DFT results

Calculations on Hg5SSe4 in R3m with DFT-PBEsol yield a lowest zone-centre optic mode frequency (negative when imaginary) of 17.20 cm-1.

As measured, ZnMgO2 (alloy, P63mc) has a band gap of 4.5 eV (film). With r²SCAN+D3(BJ), we obtain for ZnMgO2 in Pmn2_1 a calculated VBM–CBM gap of 2.37 eV.

With r²SCAN+D3(BJ), we obtain for a sheet of TiPBr in P3m1 (1 layer) a cleavage energy of 0.38 J m⁻².

With SCAN, we obtain for a neutral Va_O center in a sheet of lithium hydroxide (supercell size: 24 atoms, reference: pure elements) (remark: doubtful: it includes the strain energy of another functional's geometry) a defect formation energy of 4.33 eV.

With DFT-PBE, we obtain for a neutral Va_As center (next to 1 Ga and 3 In) in GaInAsSb in P3m1 (32-atom host supercell) (remark: doubtful: the moment doesn't fit the electron count, so bands are partly filled on this k-mesh) a total spin magnetic moment of the cell of 0.556 Bohr magnetons and a largest local spin magnetic moment μ_spin of 0.053 Bohr magnetons.

With DFT-PBE, we obtain for the (0 1 0) face of GeSiO4 in Cmmm (9.3-Å-thick slab) an avg. NN distance rNN of 1.814 Å, a film thickness measured between the outermost atomic centers of 8.504 Å and a smallest interatomic separation of 1.712 Å.

With rev-vdW-DF2, we obtain for a neutral Te vacancy in PtTe in R-3m (28-atom cell) an average outward displacement of the defect's nearest neighbors of -0.014 Å and a largest host-atom relaxation distance of 0.200 Å.

As measured, AlAs (F-43m) has an electron affinity of 3.5 eV (300 K). Calculations on the (11-20) surface of wurtzite AlAs in P63mc (8.1 Å film) with DFT-PBE yield an E_vac − E_CBM of 3.76 eV.

With DFT-PBE, we obtain for the (0 0 1) face of ZnMg2 in C2/c (12.5-Å-thick slab) an avg. NN distance rNN of 2.927 Å, a film thickness measured between the outermost atomic centers of 10.19 Å and a smallest interatomic separation of 2.912 Å.

With MACE-MPA-0 (machine-learned potential), we obtain for InGa2Bi3 in P3m1 an enthalpy of formation of 0.02 eV atom⁻¹.

Calculations on an atomically thin sheet of HgGeBr6 with HSE06@PBE yield an E_vac − E_CBM of 5.08 eV.

In experiments on Zr (P63/mmc), the work function is 4 eV (approximate mid-value of reported values). With revPBE, we obtain for the (0001) surface of alpha-Zr in P63/mmc (15.5 Å film) a work function Φ of 4.06 eV.

With DFT-PBEsol, we obtain for a La_Ca center in CaCH2O3Cl in C2/m (1 of 4 replaced) a total spin magnetic moment of the cell of 1 Bohr magnetons and a largest local spin magnetic moment μ_spin of 0.113 Bohr magnetons.

Calculations on the (010) surface of Cu2ClBr in Pmc21 (6.6 Å film) with DFT-PBEsol yield an E_vac − E_CBM of 3.71 eV.

Calculations on I-gold monobromide with DFT-PBEsol yield a calculated VBM–CBM gap of 1.64 eV.

With DFT (LDA), we obtain for the (0001) face of corundum-type titanium sesquioxide in R-3c (9.3-Å-thick slab) an electronic DOS in a window of about ±0.2 eV centered on the Fermi energy of 1.019 states/eV per atom.

Calculations on L10 PdNi with DFT-PBE yield a magnetization M of 0.55 μB/atom.

Calculations on a neutral Va_Co center in NiCoFe in I4mm (27-atom host supercell) with DFT-PBEsol yield an average outward displacement of the defect's nearest neighbors of -0.009 Å and a largest host-atom relaxation distance of 0.020 Å.

Experiment gives PbTe (Fm-3m) an ionisation energy of 5 eV (photoemission threshold). With DFT (LDA), we obtain for the (1 1 0) face of rock salt lead(II) telluride (18.2-Å-thick slab) an IP of 4.92 eV.

Calculations on a neutral Va_Pt center (site 4 of 4) in SnPbPt10Si2 in Pmmm (supercell size: 28 atoms, reference: pure elements) with DFT-PBEsol yield a defect formation energy of 1.21 eV.

With HSE06@PBE, we obtain for the (100) surface of K2HgO2 in I4/mmm (7.8 Å film) an IP of 4.10 eV.

With DFT-PBE, we obtain for a N_C center in GeSi4C in Cm (1 of 6 replaced) an electronic DOS in a window of about ±0.4 eV centered on the Fermi energy of 0.103 states/eV per atom.

Calculations on Ca4Te3Se in Pm-3m with DFT-PBEsol yield a mean clamped-ion dielectric constant of 6.646, a long-wavelength index of refraction (isotropic average) of 2.578 and a birefringence n∥ − n⊥ relative to the optic axis of 0.000.

Calculations on a (11-20)-oriented film of ZnMgSe2 (thickness ≈ 10 Å) with DFT (r2SCAN) yield a calculated smallest direct gap of 2.890 eV.